Computed values

Within PET-MAD-S 1.6 (machine-learned potential), InGaO3 (R3c) (-1.6% biaxial strain in the (11-20) plane) is found to have a mean atomic volume of 10.8 Å³/atom. In the lab, unstrained InGaO3 (P63/mmc) shows a volume of 11.42 Å³/atom (diffraction).
Within PBE, PtAu3Bi2Sn2 (P3m1) (at 2 GPa) is found to have a mean atomic volume of 24.0 Å³/atom.
ordered CdS0.25Se0.75 (R3m) was studied in PBEsol, where its mean atomic volume equals 27.4 Å³/atom.
Within PBE, ordered Sn0.5Ge0.5Se2 (Cmmm) is found to have a mean atomic volume of 26.8 Å³/atom.
Within PET-MAD-S 1.6 (machine-learned potential), YSc6InN8 (C2/m) (at 12 GPa) is found to have a mean atomic volume of 11.3 Å³/atom.
Within PBEsol, SrZrNi4P4 (C2/m) is found to have a mean atomic volume of 13.7 Å³/atom.
WReS4 (P-6m2) was studied in rev-vdW-DF2, where its mean atomic volume equals 17.8 Å³/atom.
Within PET-OMAD-S+D3(BJ) (machine-learned potential), ordered Cd0.5Hg0.5Cl0.75I1.25 (Pmm2) (+2% biaxial strain in the (001) plane) (remark: doubtful: it relaxed to a cell whose proportions differ from the given one's by over 8%) is found to have a mean atomic volume of 32.0 Å³/atom.
Within PBE, γ-titanium monohydride (P4_2/mmc) (at 10 GPa) is found to have a mean atomic volume of 9.3 Å³/atom.
Within PBE, Ge2STe (Cm) (-3% biaxial strain in the (100) plane) is found to have a mean atomic volume of 24.9 Å³/atom.
Within PBE, Pt6TiSi2 (P-6) (-1% biaxial strain in the (0001) plane) is found to have a mean atomic volume of 15.3 Å³/atom.
Ba2LaNbO6 (C2/m) was studied in SevenNet-0 (machine-learned potential), where its mean atomic volume equals 16.7 Å³/atom. Experimentally, Ba2LaNbO6 (C2/m) has a volume of 16.10 Å³/atom (diffraction).
ZrRuN2 (P4/mmm) was studied in MACE-MPA-0 (machine-learned potential), where its mean atomic volume equals 11.1 Å³/atom.
Within PBE, manganese (Mn) (Fm-3m) (remark: doubtful) is found to have a mean atomic volume of 10.8 Å³/atom. When Mn (I-43m) is measured, the volume is 12.20 Å³/atom (diffraction).
Within MACE-MPA-0 (machine-learned potential), Hf2ZrTaO8 (Pmm2) (+0.5% biaxial strain in the (001) plane) is found to have a mean atomic volume of 11.3 Å³/atom.
Within GFN1-xTB (tight binding), ordered Ga0.5Al0.5As (Cm) (R3m order) is found to have a mean atomic volume of 22.8 Å³/atom.